{"formula": "sulvanite-type Cu3NbSe4", "xc": "LDA", "volume [Å3/atom]": 20.9}
{"formula": "InH2F", "sg": "P4/mmm", "case": "under uniaxial strain of +1.5% in the [001] direction", "xc": "PBEsol", "volume [Å3/atom]": 15.3}
{"formula": "CoFe2O4", "sg": "Fd-3m", "case": "at a pressure of 5 GPa", "xc": "rigid-ion Morse (force field)", "volume [Å3/atom]": 10.0}
{"formula": "InBP2", "sg": "R3m", "xc": "PET-OMAD-S (machine-learned potential)", "volume [Å3/atom]": 17.8}
{"formula": "Ag2CuSn", "sg": "Pmn21", "case": "(001) plane strained biaxially by -2.4%", "xc": "PET-MAD-S 1.6 (machine-learned potential)", "volume [Å3/atom]": 17.0}
{"formula": "Cs2SnPbCl6", "sg": "P4/mmm", "case": "at a pressure of 8 GPa", "xc": "PET-MAD-S 1.6 (machine-learned potential)", "volume [Å3/atom]": 28.9}
{"formula": "Co2NBr", "sg": "P3m1", "xc": "PBEsol", "remark": "doubtful", "volume [Å3/atom]": 13.4}
{"formula": "TiNbMoSi6", "sg": "P2", "case": "(001) plane strained biaxially by -1.2%", "xc": "WC", "volume [Å3/atom]": 13.7}
{"formula": "ordered NaTa0.5Nb0.5O3", "sg": "Fm-3m", "case": "under uniaxial strain of +1% in the [110] direction", "xc": "r2SCAN", "volume [Å3/atom]": 12.4}
{"formula": "vacancy-ordered double perovskite Cs2TeCl6", "sg": "Fm-3m", "case": "at 1 GPa", "xc": "MACE-MPA-0 (machine-learned potential)", "volume [Å3/atom]": 32.4, "measured": "Cs2TeCl6 (Fm-3m) at ambient pressure: volume 31.65 Å³/atom (diffraction)"}
{"formula": "TlNaH2O2", "sg": "Pm", "xc": "PBEsol", "volume [Å3/atom]": 14.3}
{"formula": "ordered Mg0.5Cd0.5Te", "sg": "P3m1", "case": "at a pressure of 4 GPa", "xc": "SevenNet-l3i5 (machine-learned potential)", "volume [Å3/atom]": 32.3}